Computed values

Crystal & Symmetry & Theory & Result & expt. \\
\hline
Ba2GaSe4 & P21/c & PBEsol & theoretical band gap 0.98 eV & band gap = 1.63 eV (UV/vis/NIR diffuse reflectance) \\
FeAl2O4 & Fd-3m & revPBE & lattice constant a 8.262 Å & a = 8.132 Å (polycrystal, 295 K, powder XRD) \\